Computed values

According to SevenNet-l3i5 (machine-learned potential), BaCu2BP [I4mm, #107] (remark: without LO-TO splitting) has a maximum zone-center phonon frequency (no LO-TO splitting) of 366 cm^-1.
According to PET-MAD-S 1.6 (machine-learned potential), Ca2CuO3 [Immm] (+1% uniaxial strain along [001]) (remark: without LO-TO splitting) has a maximum zone-center phonon frequency (no LO-TO splitting) of 667 cm^-1. In the lab, unstrained Ca2CuO3 (Immm) shows a highest zone-centre phonon of 670 cm⁻¹ (powder, FTIR transmission).
At the SOGGA11 level, FeSi-type ruthenium monosilicide (remark: without LO-TO splitting) shows a maximum zone-center phonon frequency (no LO-TO splitting) of 435 cm^-1.
At the PBEsol level, TiPtAl [P63/mmc] (+2.4% uniaxial strain along [11-20]) (remark: without LO-TO splitting) shows a maximum zone-center phonon frequency (no LO-TO splitting) of 339 cm^-1.
According to PBEsol, MgLaCuP2 [P3m1, #156] ((11-20) plane strained biaxially by -2.4%) (remark: without LO-TO splitting) has a maximum zone-center phonon frequency (no LO-TO splitting) of 396 cm^-1.
According to PBEsol, Pt5Tl [Cmmm] (remark: without LO-TO splitting) has a maximum zone-center phonon frequency (no LO-TO splitting) of 173 cm^-1.
At the PET-MAD-S 1.6+D3(BJ) (machine-learned potential) level, stibnite diantimony trisulfide (remark: without LO-TO splitting) shows a maximum zone-center phonon frequency (no LO-TO splitting) of 331 cm^-1.
At the HSE06 level, Rb3TeF [Pm-3m] (+3% biaxial strain in the (001) plane, other dimensions held) (remark: without LO-TO splitting) shows a maximum zone-center phonon frequency (no LO-TO splitting) of 176 cm^-1.
At the PET-OMAD-S (machine-learned potential) level, Sc3Sb2Se [Immm] (-3.6% uniaxial strain along [100]) (remark: without LO-TO splitting) shows a maximum zone-center phonon frequency (no LO-TO splitting) of 253 cm^-1.
According to HSE06, rock-salt ZrN [Fm-3m] (-2.4% biaxial strain in the (111) plane, other dimensions held) (remark: without LO-TO splitting) has a maximum zone-center phonon frequency (no LO-TO splitting) of 557 cm^-1.
According to LDA, Pb3Ge5 [Amm2, #38] (remark: without LO-TO splitting) has a maximum zone-center phonon frequency (no LO-TO splitting) of 235 cm^-1.
According to PBEsol, MgIn2SnAs4 [I-42m] (+1.5% biaxial strain in the (001) plane) (remark: without LO-TO splitting) has a maximum zone-center phonon frequency (no LO-TO splitting) of 275 cm^-1.
According to MACE-MPA-0+D3(BJ) (machine-learned potential), I2Br [C2, #5] (+3% axial strain in the [010] direction) (remark: without LO-TO splitting) has a maximum zone-center phonon frequency (no LO-TO splitting) of 176 cm^-1.
At the r2SCAN level, Cs3LuBrCl5 [P1, #1] (remark: without LO-TO splitting) shows a maximum zone-center phonon frequency (no LO-TO splitting) of 266 cm^-1.
At the HSE06 level, WRu5Si4 [P4/mmm, #123] (remark: without LO-TO splitting) shows a maximum zone-center phonon frequency (no LO-TO splitting) of 480 cm^-1.
At the PBEsol level, In3GaN2As2 [P3m1] (remark: without LO-TO splitting) shows a maximum zone-center phonon frequency (no LO-TO splitting) of 518 cm^-1.
At the r2SCAN level, ScCu4In [F-43m, #216] (+2.4% axial strain in the [001] direction) (remark: without LO-TO splitting) shows a maximum zone-center phonon frequency (no LO-TO splitting) of 299 cm^-1.
At the MACE-MPA-0 (machine-learned potential) level, delafossite AgInO2 [R-3m] (+1% uniaxial strain along [11-20]) (remark: without LO-TO splitting) shows a maximum zone-center phonon frequency (no LO-TO splitting) of 520 cm^-1. Experiment gives unstrained AgInO2 (3-layer polytype, R-3m) a highest zone-centre phonon of 614 cm⁻¹ (powder, Raman).
According to PET-OMAD-S (machine-learned potential), Si4GeSn3 [Pmm2, #25] (under 1 GPa) (remark: without LO-TO splitting) has a maximum zone-center phonon frequency (no LO-TO splitting) of 443 cm^-1.
According to PET-OMAD-S (machine-learned potential), molybdenum monoarsenide (MoAs) [P4/nmm, #129] (lattice fixed to that of MoSi) (remark: without LO-TO splitting) has a maximum zone-center phonon frequency (no LO-TO splitting) of 296 cm^-1.
According to PET-OMat-S (machine-learned potential), NbRuSi [P-6m2] (+3% biaxial strain in the (10-10) plane) (remark: without LO-TO splitting) has a maximum zone-center phonon frequency (no LO-TO splitting) of 365 cm^-1.
At the PET-OMat-S (machine-learned potential) level, BaSrBi10 [C2/m] (+6.75% shear strain between [010] and [100]) (remark: doubtful: it relaxed to a cell whose proportions differ from the given one's by over 8%; without LO-TO splitting) shows a maximum zone-center phonon frequency (no LO-TO splitting) of 99 cm^-1.
According to rVV10, Zr2S2SeTe [P3m1, #156] ((0001) plane strained biaxially by +1%) (remark: without LO-TO splitting) has a maximum zone-center phonon frequency (no LO-TO splitting) of 296 cm^-1.
At the r2SCAN level, ZrPt [Pmma, #51] (remark: without LO-TO splitting) shows a maximum zone-center phonon frequency (no LO-TO splitting) of 195 cm^-1.
At the r2SCAN level, Sr2Fe2OSe2F2 [I4/mmm, #139] (remark: without LO-TO splitting) shows a maximum zone-center phonon frequency (no LO-TO splitting) of 454 cm^-1.
At the SOGGA level, CsCdBiBr6 [P312] (remark: without LO-TO splitting) shows a maximum zone-center phonon frequency (no LO-TO splitting) of 164 cm^-1.
At the r2SCAN level, AgCuAl2Se4 [I-4, #82] (under 4 GPa) (remark: without LO-TO splitting) shows a maximum zone-center phonon frequency (no LO-TO splitting) of 393 cm^-1.
According to LDA, VIr2Zn [P4/mmm] (remark: without LO-TO splitting) has a maximum zone-center phonon frequency (no LO-TO splitting) of 306 cm^-1.
According to PBEsol+D3(BJ), NaBC [P-6m2, #187] (remark: without LO-TO splitting) has a maximum zone-center phonon frequency (no LO-TO splitting) of 1091 cm^-1.
According to PBEsol, Ti4AgC2Sb [P-6m2, #187] (remark: without LO-TO splitting) has a maximum zone-center phonon frequency (no LO-TO splitting) of 628 cm^-1.
At the HSE06 level, YCuOSe [P4/nmm, #129] (remark: without LO-TO splitting) shows a maximum zone-center phonon frequency (no LO-TO splitting) of 530 cm^-1.
According to r2SCAN, Sr2PtAl [R3m, #160] (+2% axial strain in the [11-20] direction) (remark: without LO-TO splitting) has a maximum zone-center phonon frequency (no LO-TO splitting) of 296 cm^-1.